Simulation summary

formula, symmetry, case, theory, remark, result, observed
NiAg2Hg, C2/m, "+1.6% biaxial strain in the (100) plane, other dimensions held", PBE, -, "density of states within about 0.2 eV of the Fermi level 0.485 states/eV per atom; mean Fermi velocity 6.241 10⁵ m/s; energy relative to the unstrained cell 6.033 meV/atom; mean in-plane stress, positive in tension 3.436 GPa", -
ZrTiNbN3, Imm2, -0.75% uniaxial strain along [100], LDA, -, density of states within about 0.2 eV of the Fermi level 0.406 states/eV per atom, -
TiMoCoAl5, P4/mmm, +1% uniaxial strain along [100], r²SCAN, -, density of states within about 0.2 eV of the Fermi level 0.614 states/eV per atom, -
FeB, I41/amd, -, PBE, -, density of states within about 0.2 eV of the Fermi level 0.676 states/eV per atom; spin polarisation near the Fermi level -67.70 %; largest spin moment on one atom 1.418 μB; energy relative to the Pnma structure -8.63 meV/atom, "FeB (Pnma): ordered moment = 1.1 μB (for Fe, 4 K, magnetisation)"
TaMoSe3Te, -, "two-dimensional crystal, +2% biaxial strain in its plane", PBEsol, -, "density of states within about 0.2 eV of the Fermi level 0.566 states/eV per atom; energy relative to the unstrained cell 8.859 meV/atom; mean in-plane stress, positive in tension 2.210 N/m", -
WC-type MoN, P-6m2, -, PBE, -, density of states within about 0.2 eV of the Fermi level 0.559 states/eV per atom; mean Fermi velocity 6.132 10⁵ m/s, -
CaIn, Pm-3m, -, LDA, doubtful, density of states within about 0.2 eV of the Fermi level 0.480 states/eV per atom, -
face-centered cubic Tl, -, -, SCAN, -, density of states within about 0.2 eV of the Fermi level 0.592 states/eV per atom, -
HfSiCSn, P3m1, -, LAK, doubtful: the cell's symmetry or starting geometry may have kept it from a lower structure, density of states within about 0.2 eV of the Fermi level 0.525 states/eV per atom, -
CsCl-type SiRu, Pm-3m, -, LDA (VWN), -, density of states within about 0.2 eV of the Fermi level 0.113 states/eV per atom, -
LiCdSn, P63/mmc, -, PBEsol, doubtful, density of states within about 0.2 eV of the Fermi level 0.373 states/eV per atom, -
θ-TaN, P-6m2, -1% biaxial strain in the (0001) plane, PBE, -, "density of states within about 0.2 eV of the Fermi level 0.031 states/eV per atom; energy relative to the unstrained cell 5.514 meV/atom; mean in-plane stress, positive in tension -8.341 GPa", -
Cr2CN, R-3m, spins ferromagnetic, PBE, -, density of states within about 0.2 eV of the Fermi level 0.698 states/eV per atom; mean Fermi velocity 2.626 10⁵ m/s; spin polarisation near the Fermi level 33.30 %; largest spin moment on one atom 1.759 μB, -
LiPt4Au2Cd, Pmmm, -, WC, -, density of states within about 0.2 eV of the Fermi level 0.496 states/eV per atom, -
CV2, P-3m1, +0.75% biaxial strain in the (0001) plane, r²SCAN, -, "density of states within about 0.2 eV of the Fermi level 0.422 states/eV per atom; mean Fermi velocity 2.321 10⁵ m/s; energy relative to the unstrained cell 2.159 meV/atom; mean in-plane stress, positive in tension 4.158 GPa", -
NaTl-type LiAl, -, at 8 GPa, PBE, -, density of states within about 0.2 eV of the Fermi level 0.160 states/eV per atom; mean Fermi velocity 5.316 10⁵ m/s, -
In4BPAs4, I4mm, -, rSCAN, doubtful, density of states within about 0.2 eV of the Fermi level 0.364 states/eV per atom, -
NiCu2Zn, P4/mmm, -, r²SCAN, -, density of states within about 0.2 eV of the Fermi level 0.274 states/eV per atom; mean Fermi velocity 6.531 10⁵ m/s, -
ZrAgZnC2, I-4m2, at 3 GPa, PBE, -, density of states within about 0.2 eV of the Fermi level 0.431 states/eV per atom, -
purple plague (AuAl2), Fm-3m, +0.75% uniaxial strain along [001], PBEsol+SOC, -, density of states within about 0.2 eV of the Fermi level 0.295 states/eV per atom; mean Fermi velocity 10.32 10⁵ m/s, -
AgCoO2, P4/mmm, at 16 GPa, PBE, not the ground state, density of states within about 0.2 eV of the Fermi level 1.064 states/eV per atom; mean Fermi velocity 2.324 10⁵ m/s; spin polarisation near the Fermi level -65.01 %; largest spin moment on one atom 2.562 μB, -
Pt2Pd2GeSi3, Pm, +1% biaxial strain in the (001) plane, PBEsol, -, "density of states within about 0.2 eV of the Fermi level 0.238 states/eV per atom; energy relative to the unstrained cell 2.162 meV/atom; mean in-plane stress, positive in tension 2.338 GPa", -
heazlewoodite (Ni3S2), -, -1.5% biaxial strain in the (0001) plane, PBE, -, "density of states within about 0.2 eV of the Fermi level 0.414 states/eV per atom; energy relative to the unstrained cell 5.350 meV/atom; mean in-plane stress, positive in tension -4.373 GPa", -
Ru2CoCu, Pmmm, +3% biaxial strain in the (001) plane, PBEsol, doubtful, "density of states within about 0.2 eV of the Fermi level 1.368 states/eV per atom; mean Fermi velocity 2.913 10⁵ m/s; energy relative to the unstrained cell 23.53 meV/atom; mean in-plane stress, positive in tension 9.857 GPa", -
half-Heusler HoAuSn, -, -, r²SCAN, -, density of states within about 0.2 eV of the Fermi level 1.937 states/eV per atom; mean Fermi velocity 1.037 10⁵ m/s; spin polarisation near the Fermi level -86.87 %; largest spin moment on one atom 3.579 μB, -
TaTiN2, Imm2, +2% biaxial strain in the (010) plane, PBEsol, -, "density of states within about 0.2 eV of the Fermi level 0.709 states/eV per atom; mean Fermi velocity 2.368 10⁵ m/s; energy relative to the unstrained cell 17.95 meV/atom; mean in-plane stress, positive in tension 13.59 GPa", -
IrCu, Cmmm, -, rev-vdW-DF2, -, density of states within about 0.2 eV of the Fermi level 1.032 states/eV per atom; mean Fermi velocity 4.096 10⁵ m/s, -
MoSnSe4, P2/m, -, rVV10, -, density of states within about 0.2 eV of the Fermi level 0.555 states/eV per atom, -
hcp Cu, P63/mmc, -, WC, -, density of states within about 0.2 eV of the Fermi level 0.337 states/eV per atom; mean Fermi velocity 9.459 10⁵ m/s, -
SrZn2Sb2, P-3m1, "+3% uniaxial strain along [11-20], other dimensions held", RPBE, doubtful, density of states within about 0.2 eV of the Fermi level 0.042 states/eV per atom, -
SiZrN2, P4/mmm, -, optB86b-vdW, -, density of states within about 0.2 eV of the Fermi level 0.417 states/eV per atom; mean Fermi velocity 7.271 10⁵ m/s, -
NaKCoF4, I4mm, -, vdW-DF, -, density of states within about 0.2 eV of the Fermi level 0.720 states/eV per atom; spin polarisation near the Fermi level -99.76 %; largest spin moment on one atom 2.669 μB, -